Comparing methods with experiment: lattice constant a

### NdGa6 (P4/nbm)
| source | value | notes |
|---|---|---|
| DFT (PBEsol) | 5.897 Å | calculated |
| lab | 5.991 Å | Ga6Pu type |

### ErNi4Au (F-43m)
| source | value | notes |
|---|---|---|
| DFT (PBEsol) | 6.847 Å | calculated |
| lab | 6.993 Å | MgSnCu4 type, X-ray powder diffraction |
| lab | 7.011 Å | MgSnCu4 type, X-ray diffraction |

### A15 V3Ir
| source | value | notes |
|---|---|---|
| DFT (PBEsol) | 4.729 Å | calculated |
| PBE0 | 4.73 Å | calculated |
| DFT (r2SCAN) | 4.761 Å | calculated |
| rVV10 | 4.81 Å | calculated |
| SCAN | 4.734 Å | calculated |
| DFT (PBE) | 4.782 Å | calculated |
| MS2 | 4.741 Å | calculated |
| vdW-DF2 | 4.873 Å | calculated |
| lab | 4.79 Å | A15 |

### vysotskite (PdS) (P42/m)
| source | value | notes |
|---|---|---|
| PBE+D3 | 6.428 Å | calculated |
| DFT (r2SCAN) | 6.474 Å | calculated |
| DFT (PBEsol) | 6.403 Å | calculated |
| vdW-DF2 | 6.74 Å | calculated |
| r²SCAN+D3 | 6.438 Å | calculated |
| B3LYP | 6.583 Å | calculated |
| DFT (PBE) | 6.511 Å | calculated |
| LAK | 6.62 Å | calculated |
| lab | 6.43 Å | tetragonal |
| lab | 6.429 Å | PdS type, tP16 |
| lab | 6.44 Å | PdS type |

### CaCu2Si2 (I4/mmm)
| source | value | notes |
|---|---|---|
| DFT (PBE) | 4.066 Å | calculated |
| DFT (r2SCAN) | 4.045 Å | calculated |
| DFT (LDA) | 3.973 Å | calculated |
| DFT (PBEsol) | 4.012 Å | calculated |
| lab | 4.04 Å | ThCr2Si2 type |

### DyTlSe2 (R-3m)
| source | value | notes |
|---|---|---|
| DFT (PBEsol) | 4.113 Å | calculated |
| lab | 4.19 Å | α-NaFeO2 type |

### Tl4CdI6 (P4/mnc)
| source | value | notes |
|---|---|---|
| DFT (PBE) | 9.484 Å | calculated |
| r²SCAN+D3 | 9.151 Å | calculated |
| DFT (r2SCAN) | 9.286 Å | calculated |
| r²SCAN+rVV10 | 9.102 Å | calculated |
| DFT (PBEsol) | 9.001 Å | calculated |
| DFT (LDA) | 8.799 Å | calculated |
| PBE0 | 9.415 Å | calculated |
| hybrid DFT (HSE06) | 9.437 Å | calculated |
| lab | 9.229 Å | 293 K, diffraction |
| lab | 9.231 Å | 293 K, diffraction |

### Y2CuO4 (I4/mmm)
| source | value | notes |
|---|---|---|
| DFT (PBEsol) | 3.826 Å | calculated |
| lab | 3.86 Å | powder, X-ray diffraction |